Computed values

delta-titanium hydride ((110) in-plane biaxial strain of -1.5%) was studied in PET-OMat-S (machine-learned potential), where its atomic volume equals 7 Å^3/atom. Measurements on unstrained TiH2 (Fm-3m) find a volume of 7.42 Å³/atom (diffraction).

Within SevenNet-l3i5 (machine-learned potential), trigonal As6 B1 Ga5 [P3m1] ((10-10) in-plane biaxial strain of +1.5%) is found to have an atomic volume of 22 Å^3/atom.